Simulation summary

LaRuRhAs2 in I-4m2, neutral Ru interstitial, 25-atom cell; HISS; density of states within about 0.4 eV of the Fermi level: 0.349 states/eV per atom
Ta2NbRu in Fm-3m, neutral Ta vacancy, 32-atom cell; MVS; density of states within about 0.4 eV of the Fermi level: 0.732 states/eV per atom
BaCu2P2 in I4/mmm; HSE06 (remark: doubtful: it includes the strain energy of another functional's geometry); formation energy: -0.54 eV/atom
RbAgC2 in P4/mmm, (1 1 0) face, 18.9-Å-thick slab; PET-OMat-S (machine-learned potential); surface energy: 0.09 J/m2
BaCu in R-3m, (11-20) surface, 4.4 Å film; r²SCAN+SOC; work function: 2.45 eV [experiment: BaCu (P63/mmc): work function = 2.5 eV]
Ca2AlO4 in I4/mmm, silicon replacing aluminum, 1 out of 5; SevenNet-l3i5 (machine-learned potential); substitution energy: -1.37 eV
Sr2RuPt3Ge4 in P-4m2, neutral vacant platinum site (5-fold site), 30 atoms per supercell, pure elements as reference; r2SCAN; formation energy: 1.97 eV
BaPtGa in P213, (0 0 1) face, 6.8-Å-thick slab; PBEsol; surface energy: 0.84 J/m2
FeB-type zirconium monogermanide, (0 0 1) face, 8.1-Å-thick slab; LDA; density of states within about 0.2 eV of the Fermi level: 0.614 states/eV per atom
MgPb3S4 in C2/m, silver replacing magnesium, 1 out of 6; LDA; computed gap between filled and empty levels: 0.000 eV
YAlGe in I4/mmm, neutral Al vacancy, 30-atom cell, from the pure elements; optB88-vdW (remark: doubtful: it includes the strain energy of another functional's geometry); formation energy: 0.14 eV
HfNb2VN4 in P3m1, neutral Hf-on-Nb antisite (site 1 of 2), 32-atom cell; LAK; density of states within about 0.4 eV of the Fermi level: 0.307 states/eV per atom
LaZnPS in R-3m, (11-20) surface, 4.3 Å film; HSE06; ionization potential: 5.06 eV
RbIn4I5 in I4/m, (1 0 0) face, 10.9-Å-thick slab; HISS (remark: doubtful: it includes the strain energy of another functional's geometry); surface energy: 0.08 J/m2
Ba2SrSn2Sb4 in C2/m, (0 1 0) face, 10.7-Å-thick slab; LDA; electron affinity: 3.03 eV
GaAl6P3As4 in P-1; rSCAN; density of states within about 0.4 eV of the Fermi level: 0.332 states/eV per atom
PtPd3Te8 in P-3m1, iron replacing palladium (site 2 of 2), 1 out of 9; r2SCAN; lattice constant a: 4.042 Å; lattice constant c: 21.27 Å; mean distance from the doped site to its 6 nearest neighbours: 2.571 Å; change in volume per atom: -0.831 %
ordered Ba0.5Sr0.25Ca0.25 in P4mm, neutral interstitial barium, 32 atoms per supercell, pure elements as reference; SCAN+rVV10 (remark: doubtful: it includes the strain energy of another functional's geometry); formation energy: 1.42 eV
BaSrPtSi in R3m, (11-20) face, 4.3-Å-thick slab; PBEsol; work function: 2.69 eV
RbMgCrBr6, (11-20)-oriented film, slab thickness of about 10 Å; WC; magnetic moment: 0.33 μB/atom
Sc9ZrAl2 in P4/mmm, cadmium replacing aluminum, 1 out of 4; HSE06; substitution energy: 0.41 eV
Rh4Co in C2/m; SevenNet-l3i5 (machine-learned potential); shear modulus (Hill average): 99.46 GPa; Young's modulus (Hill average): 263.0 GPa; Poisson's ratio (Hill average): 0.322; longitudinal speed of sound in a polycrystal: 5.736 km/s; transverse speed of sound in a polycrystal: 2.940 km/s; elastic Debye temperature: 410.9 K
orthorhombic nickel monosilicide in Pnma, (0 0 1) face, 8.3-Å-thick slab; HSE06; work function: 4.53 eV [experiment: NiSi (Pnma): work function = 4.82 eV]
Sr4PbSe5 in I4/m, (1 0 0) face, 19.6-Å-thick slab; PBEsol; electron affinity: 2.40 eV